Simulation summary

[HSE06+D3] rhombohedral TiF3 (R-3c): energy of formation = -3.57 eV per atom [lab value: formation enthalpy -1435.5 kJ/mol (298.15 K)]
[optB86b-vdW] cerium hexaboride (No. 221): energy of formation = -0.52 eV per atom [lab value: formation enthalpy -81 kcal/mol, or -0.502 eV/atom (298 K)]
[vdW-DF-cx] YGa (Cmcm): energy of formation = -0.71 eV per atom [lab value: formation enthalpy -140 kJ/mol (powder, high-temperature direct synthesis calorimetry)]
[DFT-PBE] alpha-BaZn2As2 (No. 62): energy of formation = -0.69 eV per atom